According to TPSS, MoNi2 (space group P6/mmm) (remark: doubtful: it includes the strain energy of another functional's geometry) has an energy of formation of -0.1 eV per atom.
According to hybrid DFT (HSE06), BaSr2Lu2O6 (space group I4/mmm) has a density of 6.659 g/cm³, a mean distance to the nearest neighbour of 2.209 Å, a lattice constant a of 4.271 Å, a lattice constant c of 20.74 Å and a mean distance from the Lu site to its 5 nearest neighbours of 2.145 Å.
At the DFT (PBEsol) level, Co2Ni2GeSi (space group P4mm) shows a net moment of 0.1 μB per atom.
According to rVV10, C2H9N4Se4P (space group Cc) has a mean electron mass of 1.28 electron masses.
According to DFT (r2SCAN), Li3AgH4Se4 (space group P2) (using the NaLi3H4Se4 cell parameters) has a calculated smallest direct gap of 2.719 eV.
At the LDA+SOC level, FeCo4Mn (space group P6/mmm) (remark: doubtful) shows a net moment of 0.6 μB per atom.
At the vdW-DF-cx level, D019 Ti3Sn (space group P63/mmc) (remark: doubtful: it includes the strain energy of another functional's geometry) shows an energy of formation of -0.3 eV per atom.
At the HSE06+D3(BJ) level, Sn2H7N3O2 (space group P-1) shows a volume of 12 Å³ per atom.
According to DFT (PBEsol), InAl2Sb3 (space group Imm2) has a volume of 31 Å³ per atom.
At the DFT (LDA) level, HgAsSb (space group P3m1) shows a calculated band gap of 0.0 eV.
At the r²SCAN+D3(BJ) level, C4H5N3O5 (space group P-1) (remark: doubtful) shows a mean electron mass of 4.86 electron masses.
According to DFT (r2SCAN), La2Rh3Cd (space group R-3m) has an elastic constant C33 of 205.0 GPa, an elastic constant C44 of 25.06 GPa, a Poisson's ratio (Hill average) of 0.364, a longitudinal speed of sound in a polycrystal of 3.973 km/s, a transverse speed of sound in a polycrystal of 1.837 km/s and an elastic Debye temperature of 226.2 K.
According to HSE06+D3(BJ), C4H3BrN2 (space group P2_1/c) has a calculated smallest direct gap of 4.602 eV.
According to DFT (PBEsol), K2TeO4 (space group I4/mmm) has a bulk modulus of 71 GPa.
At the DFT (r2SCAN) level, CdHg5SSe5 (space group P3m1) shows a lowest optical phonon at the zone centre (negative if imaginary) of 16.00 cm⁻¹.
At the hybrid DFT (HSE06) level, Ni3Co (space group P6_3/mmc) shows a net moment of 1.1 μB per atom. As measured, Co0.25Ni0.75 (alloy, fcc, Fm-3m) has a saturation moment per atom of 0.876 μB (298 K).
According to hybrid DFT (HSE06), Sc6WO12 (space group R-3) (under biaxial strain of -2.4% in the (0001) plane) has a volume of 11 Å³ per atom. In the lab, unstrained Sc6WO12 (R-3) shows a volume of 11.66 Å³/atom (diffraction).
At the hybrid DFT (HSE06) level, VMo3SSe7 (space group P3m1) shows a net moment of 0.1 μB per atom.
According to DFT (r2SCAN), NaAgMnTe2 (space group Cm) has a lattice constant a of 7.874 Å, a lattice constant b of 4.551 Å, a lattice constant c of 7.697 Å, a density of 5.309 g/cm³, a mean distance to the nearest neighbour of 2.853 Å and a β of the conventional cell of 90.00 °.
According to DFT (r2SCAN), TiO2(B) (space group C2/m) (+1% strain along the [100] axis, no transverse cell relaxation) has an energy relative to the unstrained cell of 0.928 meV/atom and a uniaxial stress, positive in tension of 2.992 GPa.
According to DFT (r2SCAN), LaMn2SiN (space group Cmcm) (+1.5% uniaxial strain along [100]) has a longest distance from N to its first shell of neighbours of 1.920 Å and a mean transverse strain of -0.397 %.
At the LAK level, Sr2CdZnO2Te2 (space group P3m1) shows a calculated band gap of 1.8 eV.
According to DFT (PBEsol), Rh3PtAl4 (space group Pmmm) has an energy of formation of -1.0 eV per atom.
According to DFT (PBEsol), Na2Se (space group Pn-3m) has a mean electron mass of 0.29 electron masses.
At the BEEF-vdW level, ZnCu7 (space group Fm-3m) shows an energy of formation of 0.0 eV per atom.
According to PBE0, M-YNbO4 has a calculated band gap of 6.0 eV. When it is measured, the band gap is 4.1 eV (powder, absorption edge and luminescence excitation).
At the DFT (PBEsol) level, Pd7Cu2 (space group C2/m) shows a density of states within about 0.2 eV of the Fermi level of 1.313 states/eV per atom.
At the r²SCAN+rVV10 level, 1T-PtSe2 (-0.5% [11-20] uniaxial strain) shows a density of states within about 0.2 eV of the Fermi level of 0.151 states/eV per atom and a mean Fermi velocity of 3.425 10⁵ m/s.
At the hybrid DFT (HSE06) level, BaAl2B2O7 (space group Cmcm) shows an energy of formation of -3.0 eV per atom.
According to rVV10, Ca2CdZnO2S2 (space group P3m1) has a lowest optical phonon at the zone centre (negative if imaginary) of 56.45 cm⁻¹.
At the hybrid DFT (HSE06) level, SnPtS4 (space group Pma2) shows a volume of 22 Å³ per atom.
According to DFT (r2SCAN), Pb3Mg3S2Se4 (space group P-3m1) has a volume of 24 Å³ per atom.